Relaxed structures from a DFT study of interstitial Ta in BN (P63/mmc)

They can include metastable forms and reference structures, such as a clean host or a free molecule. Learned potentials proposed many of the starting structures, and made any amorphous part.

A periodic cell (B48N48Ta, charge +4, net moment 1 μB), relaxed in r2SCAN+rVV10 with forces of up to 0.33 eV/Å left:
97
Lattice="3.7508 -6.4965 6.5286 -7.5016 0 6.5286 -5.001 -8.662 0" pbc="T T T"
Ta -0.435 -0.317 0.307
B -2.485 -7.222 1.593
N -2.509 -5.792 1.594
B -1.248 -5.078 1.614
N -3.731 -3.596 1.625
N -3.792 -7.976 1.711
B -3.734 -5.036 1.663
N -1.246 -3.628 1.705
B -2.483 -2.896 1.692
N -4.993 -5.746 1.788
B 0.008 -2.962 1.811
N -2.432 -1.414 1.781
B -3.671 -9.428 1.982
N -6.234 -7.929 1.951
B -4.981 -7.137 1.976
N 0.016 -1.464 1.99
B -6.305 -9.42 2.548
N -6.26 -9.378 4.233
B -4.969 -10.113 4.648
B -6.247 -7.897 4.646
B -7.533 -10.125 4.665
N -5 -11.531 4.77
N -8.747 -9.38 4.831
N -3.751 -9.378 4.771
B -8.742 -7.934 4.833
B -3.735 -7.929 4.818
N -7.493 -7.217 4.779
N -4.996 -7.219 4.765
N 0.005 -7.209 4.836
B -0.011 -5.766 4.804
N -1.246 -5.043 4.837
N 1.246 -5.034 4.776
B -1.246 -3.608 4.795
N -2.493 -2.876 4.788
B -3.749 -12.247 4.861
B -2.491 -10.097 4.912
N -1.247 -9.377 4.927
B -1.252 -7.936 4.876
N -2.496 -7.211 4.861
B -7.492 -5.765 4.866
B -4.991 -5.765 4.883
B -2.496 -5.767 4.874
N -6.242 -5.051 4.892
N -3.744 -5.047 4.909
B -6.233 -3.621 4.89
B -3.742 -3.611 4.899
N -4.994 -2.883 4.943
N -2.5 -11.544 4.97
B -4.973 -1.461 4.965
N -6.25 -12.282 8.149
B -5.01 -11.55 8.147
N -7.5 -10.121 8.125
N -5 -10.114 8.104
B -6.25 -9.397 8.101
B -3.752 -9.388 8.119
B -1.242 -9.38 8.149
N -8.767 -7.959 8.1
N -6.258 -7.955 8.09
N -3.748 -7.947 8.131
N -1.228 -7.938 8.143
B -7.504 -7.234 8.09
B -5.005 -7.234 8.107
B -2.496 -7.224 8.131
N -7.508 -5.792 8.111
N -3.746 -12.271 8.219
B -7.5 -11.564 8.154
B -2.506 -11.528 8.237
N -2.493 -10.101 8.154
B -8.731 -9.4 8.18
B 0.006 -7.212 8.216
N -5.004 -5.791 8.151
N -2.498 -5.785 8.161
N 0.006 -5.776 8.241
B -6.253 -5.082 8.152
B -3.751 -5.072 8.153
B -1.258 -5.056 8.173
N -6.248 -3.63 8.242
N -3.748 -3.63 8.188
B -3.788 -13.686 8.312
N -9.977 -10.133 8.331
B -4.985 -2.924 8.262
B -3.725 -7.984 11.219
N -3.742 -9.389 11.321
B -6.292 -7.962 11.345
N -4.986 -7.212 11.347
B -5.031 -5.728 11.27
N -6.245 -13.712 11.438
N -4.996 -11.548 11.422
B -5.005 -10.117 11.367
N -6.247 -9.384 11.39
B -7.47 -14.415 11.458
B -6.245 -12.259 11.463
N -7.5 -11.551 11.53
B -7.507 -10.103 11.46
N -8.767 -13.738 11.629
B -8.752 -12.237 11.576
N -2.522 -7.217 11.561
